DFT results

CuZnHgBTe4 (I-4) was studied in MACE-MPA-0 (machine-learned potential), where its V/N equals 28 Å³/atom.

Within r2SCAN+rVV10, SnSc4Se7 (P-3m1) is found to have an effective mass of electrons of 1.24 m_e.

Within PET-MAD-S 1.6 (machine-learned potential), Cd6S2Te3Se (Cm) is found to have an isotropic shear modulus μ (Hill approximation) of 14.12 GPa, an isotropic Young's modulus in the Voigt–Reuss–Hill (VRH) scheme of 38.32 GPa, a highest zone-center phonon frequency of the computed cell of 260.9 cm^-1, an excess enthalpy over a mechanical mixture of P3m1 Cd3STe2 and P3m1 Cd3SSe2 of 4.344 meV per atom, a Poisson's ratio (Voigt–Reuss–Hill average) of 0.357 and a polycrystalline longitudinal sound velocity of 3.421 km/s.

YKFr2I6 (Fm-3m) (in the Fr2KYBr6 lattice) was studied in HSE, where its calculated Eg^dir equals 4.126 eV.

Within r²SCAN, Nb4Se3S (P-6m2) (at 10 GPa) (remark: without LO-TO splitting) is found to have a top zone-centre optical mode of 396 cm^-1.

Within r²SCAN, Rb4Fr2IBr5 (C2/m) is found to have a D_calc of 3.923 g/cm3, an average distance from each atom to its closest neighbor of 3.533 Å, a lattice parameter along the a axis of 26.51 Å, a length of lattice vector b of 5.065 Å, a unit-cell parameter c of 8.781 Å and a ∠(a, c) of the conventional cell of 109.3 deg.

MoV5 (C2/m) was studied in PET-OMat-S (machine-learned potential) (remark: without LO-TO splitting), where its top zone-centre optical mode equals 252 cm^-1.

Within HSE, CoAs2O6 (P-31m) (remark: not the ground state) is found to have a lowest optical-branch frequency at the BZ center (negative for an imaginary mode) of 172.1 cm^-1.

Within PBEsol+D3, ordered GaP0.5Sb0.5 (Cm) is found to have a calculated band gap of 0.3 eV.

Within MACE-MPA-0 (machine-learned potential), Hg2Cd4S4TeSe (P1) is found to have a lowest optical-branch frequency at the BZ center (negative for an imaginary mode) of 26.80 cm^-1.

WHfSi (Fmmm) was studied in HSE, where its calculated band gap equals 0.0 eV.

Rh5Mg (P-62m) ((0001) biaxial strain, ε = +2%) was studied in MACE-MPA-0 (machine-learned potential), where its lowest optical-branch frequency at the BZ center (negative for an imaginary mode) equals 89.33 cm^-1.

Within DFT-LDA, Al2TeSe4 (I4/m) is found to have a lowest optical-branch frequency at the BZ center (negative for an imaginary mode) of 95.88 cm^-1.

Within r²SCAN, ordered PtS1.75Te0.25 (R3m) is found to have a calculated Eg^dir of 1.081 eV.

Within revTPSS, PtIrScMg (F-43m) (remark: doubtful: it includes the strain energy of another functional's geometry) is found to have a ΔEf of -0.8 eV/atom.

Within GGA-PBEsol, ordered In0.4Al0.6As (R-3m) is found to have an electronic DOS in a window of about ±0.2 eV centered on the Fermi energy of 0.474 states/eV per atom.

AlN (P42/mnm) (+2% biaxial strain in the (110) plane) was studied in r²SCAN (remark: without LO-TO splitting), where its top zone-centre optical mode equals 806 cm^-1. Experiment gives AlN (F-43m) a highest zone-centre phonon of 646 cm⁻¹ (film, infrared spectroscopic ellipsometry).

Within PET-OMAD-S (machine-learned potential), Ca2Zn2SiGa (P-6m2) is found to have an elastic constant C44 of 37.06 GPa, a Poisson's ratio (Voigt–Reuss–Hill average) of 0.238, a polycrystalline longitudinal sound velocity of 4.565 km/s, a vt (polycrystal) of 2.679 km/s and a θD from elastic constants of 322.4 K.

CoSi2 (P4/mmm) was studied in WC, where its electronic DOS in a window of about ±0.2 eV centered on the Fermi energy equals 0.569 states/eV per atom, its ⟨vF⟩ equals 3.022 10⁵ m/s, its spin polarization ratio near the Fermi energy equals -29.61 % and its highest spin moment of any atom equals 0.169 Bohr magnetons.

HfZr3CN2 (Imm2) was studied in MACE-MPA-0 (machine-learned potential), where its ΔEf equals -1.3 eV/atom.

SnAuSb2 (Cmmm) was studied in HSE, where its ΔEf equals 0.0 eV/atom.

ordered AlP0.8Sb0.2 (R3m) was studied in vdW-DF-cx (remark: doubtful: it includes the strain energy of another functional's geometry), where its ΔEf equals -0.5 eV/atom.

ScNaSSe (P3m1) was studied in GGA-PBEsol, where its V/N equals 23 Å³/atom.

Within r2SCAN+D3(BJ), As2OSeS (P1) ((010) biaxial strain, ε = -1.6%) is found to have a longest As–X distance (X = first-shell neighbor) of 2.508 Å and a perpendicular strain ε⊥ along the (010) normal of 0.579 %.

Zn4Mg4S5Se3 (R3m) was studied in HISS, where its calculated Eg^dir equals 3.383 eV.

Within N12, Fe2MgO3 (C2/m) (remark: not the ground state) is found to have a net spin moment of 0.0 μB/atom.

Within N12, PdIr (P4/mmm) is found to have a ρ0λ averaged over transport directions of 4.907 10⁻¹⁶ Ω m², a basal-plane resistivity scaling figure of merit (ρ0λ) of 4.889 10⁻¹⁶ Ω m², a ρ0 × λ (∥ c) of 4.942 10⁻¹⁶ Ω m², a Poisson's ratio (Voigt–Reuss–Hill average) of 0.307, a polycrystalline longitudinal sound velocity of 4.970 km/s and a vt (polycrystal) of 2.624 km/s.

Within MS2, Cu2Mo (Fd-3m) is found to have a ΔEf of 0.2 eV/atom.

Sc2MgO (R-3m) was studied in GGA-PBEsol, where its elastic constant C13 equals 37.36 GPa, its elastic constant C33 equals 149.9 GPa, its elastic constant C44 equals 30.26 GPa, its ħω_p (directional average) equals 2.776 eV, its ωp (basal plane) equals 2.986 eV and its c-axis Drude plasma frequency equals 2.300 eV.

CdAu2GeSe2Te2 (Fmm2) was studied in MACE-MPA-0 (machine-learned potential), where its ΔEf equals -0.2 eV/atom.

SnHgCu2Se2Te2 (Fmm2) (under uniaxial strain of -0.5% in the [010] direction) was studied in v2-sregTM, where its electronic DOS in a window of about ±0.2 eV centered on the Fermi energy equals 0.086 states/eV per atom.

Within DFT-LDA, tetragonal rutile VO2 (2.5 GPa) is found to have a calculated band gap of 0.0 eV. Measurements on VO2 (monoclinic, P21/c) at ambient pressure find an optical gap of 0.62 eV (semiconducting phase, just below the 340 K transition, optical measurements).